Calculated properties

With mTASK, we obtain for α-molybdenum ditelluride a calculated E<sub>g</sub> (direct) of 1.157 eV. In the lab, MoTe2 (P63/mmc) shows a smallest direct gap of 1.03 eV (room-temperature photoluminescence). With GGA-PBEsol, we obtain for Pd<sub>5</sub>ScSb [#123] (in the ScPd<sub>5</sub>As lattice) a ρ(300 K) of 14.8 micro-ohm cm. Calculations on ordered Ga<sub>0.5</sub>Al<sub>0.5</sub>P<sub>0.75</sub>Sb<sub>0.25</sub> [#5] (in the Ga<sub>2</sub>Al<sub>2</sub>As<sub>3</sub>Sb lattice) with HSE06 hybrid DFT yield a calculated E<sub>g</sub> (direct) of 1.674 eV. With HSE06 hybrid DFT, we obtain for SnGeSi<sub>4</sub> [#156] (+0.8% [0001] uniaxial strain) (remark: doubtful) a calculated bandgap of 0.24 eV.